DFT results

Compound; Space group; Functional; Result; experiment
Mg₂SnO₄; Pnma, orthorhombic; r2SCAN; volume 12 Å³ per atom; -
Ni₃Pd₃SiAs₂; P6̄2m, hexagonal; r2SCAN; "shear modulus 39 GPa; Young's modulus 108 GPa"; -
V₂O₃F; Imma, orthorhombic; r2SCAN+U; "largest atomic moment 1.47 μB; magnetisation 0.56 T; lead of parallel spins over the best other order 11.6 meV per magnetic atom"; -
AgRhP₂Se₆; C2/c, monoclinic; r2SCAN+rVV10; calculated least direct gap 1.28 eV; -
K₂NiMnF₆; I4/mmm, tetragonal; r2SCAN+U; "density 3.70 g/cm³; energy above competing phases -3 meV/atom"; -
RbTlSn₂Se₆; P1, triclinic; r2SCAN+rVV10; "density 5.27 g/cm³; energy above competing phases 21 meV/atom; cohesive energy 3.22 eV/atom"; -
FeVMoO7; P-1; r2SCAN+U; "density 2.21 g/cm³; energy above competing phases 67 meV/atom"; -
BiRhTe; P2₁3, cubic; r2SCAN+rVV10; volume 23 Å³ per atom; -
CeSnF7; P21; r2SCAN+U; bulk modulus 36 GPa; -
double perovskite Y₂NiMnO₆; -; r2SCAN; "largest atomic moment 2.60 μB; magnetisation 0.54 T; lead of parallel spins over the best other order 2 meV per magnetic atom"; ordered moment 3.12 μB (for Mn, 10 K, neutron powder diffraction), saturation moment per atom 0.497 μB (polycrystal, 5 K, magnetization up to 5 T)
Mn₂Co₃NiGe₂; P4̄m2, tetragonal; r2SCAN; net moment 1.4 μB per atom; -
Zr₂VI₆; R3̄m, rhombohedral; r2SCAN+rVV10; "density 5.89 g/cm³; energy above competing phases 37 meV/atom; cohesive energy 3.80 eV/atom"; -